DFT results

Compound & Space group & Functional & Bulk modulus K [GPa] & lab value \\
\hline
BaSiP2 & I-42d & DFT-r2SCAN & 58 & - \\
Sr5Ag2O8 & Immm & DFT-r2SCAN & 79 & - \\
Mn2Ni & Pnma & DFT-r2SCAN & 114 & - \\
HfVSi & P4/nmm & DFT-r2SCAN & 171 & - \\
CaPd5 & P6/mmm & DFT-r2SCAN & 129 & - \\
Li2CuIn & F-43m & DFT-r2SCAN & 53 & - \\
NbV2O6 & P1 & r2SCAN+U & 150 & - \\
ZrTe5 & Cmcm & r2SCAN+D4 & 23 & - \\
CrOF & Pmn2_1 & r2SCAN+U & 170 & - \\
Cu3Ta2O8 & P-1 & DFT-r2SCAN & 126 & - \\
Rh2TiGe & I4/mmm & DFT-r2SCAN & 222 & - \\
CaGd2O4 & Fd-3m & DFT-r2SCAN & 114 & - \\
Ag2CuSbSe4 & I-42m & DFT-r2SCAN & 54 & - \\
anti-Th3P4-type La4Sb3 & - & r2SCAN+rVV10 & 60 & - \\
BaAuIn2Sn & I4mm & r2SCAN+rVV10 & 56 & - \\
TbSnTe & P4/nmm & DFT-r2SCAN & 60 & - \\
Y3Mg2Os & P4/mmm & DFT-r2SCAN & 55 & - \\
KCO2N5 & P2_1/c & DFT-r2SCAN & 15 & - \\
Ca2Ru3CuGe4 & P-4m2 & DFT-r2SCAN & 102 & - \\
dysprosium dititanate & Fd-3m & DFT-r2SCAN & 208 & bulk modulus = 197 GPa (single crystal, resonant ultrasound spectroscopy) \\
ScV2Al4 & I4/mmm & DFT-r2SCAN & 109 & - \\
PbGeTeO6 & P312 & DFT-r2SCAN & 116 & - \\
BaSrMo2O6 & P4/mmm & DFT-r2SCAN & 186 & - \\
PrZn2Ge2 & I4/mmm & DFT-r2SCAN & 81 & - \\